First-principles data

r2SCAN run on Ca2Ge3O8 in C2/m finished: density = 4.66 g/cm³, energy above competing phases = 15 meV/atom, cohesive energy = 5.30 eV/atom
r²SCAN with independent particles and HSEsol's gap, at long wavelengths run on Ca2PdH4 in I4/mmm, gap: own, wavelength: 589, thickness: 500 finished: long-wave refractive index by independent particles = 3.305, long-wave birefringence by independent particles = 1.356
r²SCAN+rVV10 run on Ag2MgSiTe4 (102) in I-42m finished: surface energy = 0.42 J/m²
r²SCAN+rVV10 run on NaSn2As2 (01-15) in R-3m finished: work function = 4.63 eV
r2SCAN run on Sr6CdZr(BO3)6 in R-3 finished: density = 4.45 g/cm³, energy above competing phases = 0 meV/atom, cohesive energy = 6.30 eV/atom
r2SCAN run on LiBa2RuO6 in Fm-3m finished: shear modulus = 47 GPa, Young's modulus = 122 GPa
Boltzmann equation in r²SCAN+rVV10, with Hg's mass set to 112.4 run on HgIn2GeAs4 in I-42m, temperature: 300, grain: 20, mass of: Hg, mass: 112.4 finished: mean width of the phonons, as a share of their frequency, at 300 K by the Boltzmann equation in r2SCAN, with one element's mass changed = 1.87 %, share of the lattice thermal conductivity that is tunnelling between modes at 300 K by the Boltzmann equation in r2SCAN, with one element's mass changed = 2.18 %, share of the heat-carrying phonons' scattering that is by four-phonon collisions at 300 K by the Boltzmann equation in r2SCAN, with one element's mass changed = 25.4 %, free path beyond which half of the heat is carried at 300 K by the Boltzmann equation in r2SCAN, with one element's mass changed = 117.9 nm
r2SCAN run on ZnCo2S4 (311) in Fd-3m, spin polarization neglected (remark: may be polar) finished: surface energy = 1.05 J/m²
r2SCAN run on β-iron monoboride in Pnma finished: bulk modulus = 238 GPa [observed: bulk modulus = 248 GPa (powder, X-ray diffraction in a diamond anvil cell to 24 GPa)]
r2SCAN run on Tb4RhIn in F-43m finished: bulk modulus = 65 GPa
HSE06 run on Ce6ScO12 in R-3 finished: calculated least direct gap = 0.18 eV
r2SCAN run on LaMg2Ga4 in Immm finished: resistivity at 300 K of a square wire 8 nm wide in r2SCAN, with any correction for spin-orbit coupling = 35.8 μΩ cm, Drude lifetime of the electrons at 300 K in r2SCAN, with any correction for spin-orbit coupling = 8.7 fs, phonon-limited resistivity at 77 K by Ziman's formula in r2SCAN, with any correction for spin-orbit coupling = 6.07 μΩ cm, plasma energy in r2SCAN = 4.07 eV, rise of the phonon-limited resistivity with temperature at 300 K in r2SCAN, with any correction for spin-orbit coupling = 0.354 % per K, ratio of the highest to the lowest resistivity by direction in r2SCAN, with any correction for spin-orbit coupling = 3.73
HSE06 run on TbHTe in P-6m2 (remark: 4f levels left out) finished: calculated band gap = 2.24 eV
r²SCAN+U run on SrMn2F6 in P-31m finished: density = 3.76 g/cm³, energy above competing phases = 37 meV/atom
PBE0 run on Zr3SiO8 in I-42m finished: energy of formation = -3.40 eV per atom
r²SCAN+rVV10 run on AgCu2SbTe4 (111) in I-42m finished: surface energy = 0.43 J/m²
r²SCAN+rVV10 run on Ta8Os (11-20) in R-3 finished: surface energy = 3.41 J/m²
r2SCAN run on Ca3GeN in Pm-3m (remark: the magnetic order is undecided) finished: net moment = 0.10 μB per atom
r2SCAN run on Sr2PtGa in R3m finished: shear modulus = 7 GPa, Young's modulus = 20 GPa
HSE06 run on Na2CuFeO4 in P2/m (remark: the magnetic order is undecided) finished: net moment = 0.00 μB per atom
r2SCAN run on Zn3TeS2 in Cc finished: lattice thermal conductivity along a at 300 K by the Boltzmann equation in r2SCAN = 14.55 W/(m K), lattice thermal conductivity along b at 300 K by the Boltzmann equation in r2SCAN = 12.53 W/(m K), lattice thermal conductivity along c at 300 K by the Boltzmann equation in r2SCAN = 13.87 W/(m K), free path beyond which half of the heat is carried at 300 K by the Boltzmann equation in r2SCAN = 216.8 nm, mean lattice thermal conductivity with one isotope of each element at 300 K by the Boltzmann equation in r2SCAN = 14.36 W/(m K), share of the heat-carrying phonons' scattering that is by four-phonon collisions at 300 K by the Boltzmann equation in r2SCAN = 17.2 %
HSE06 run on chalcopyrite-type zinc silicon phosphide finished: lattice thermal conductivity in its best direction at 300 K by the Boltzmann equation in HSE06 = 27.99 W/(m K)
r2SCAN run on Hf3PbN in Cmcm finished: shear modulus = 59 GPa, Young's modulus = 151 GPa
r2SCAN run on SrGa2Ge2O8 in P21/c finished: free path beyond which half of the heat is carried at 300 K by the Boltzmann equation in r2SCAN = 32.5 nm, share of the heat-carrying phonons' scattering that is by four-phonon collisions at 300 K by the Boltzmann equation in r2SCAN = 13.1 %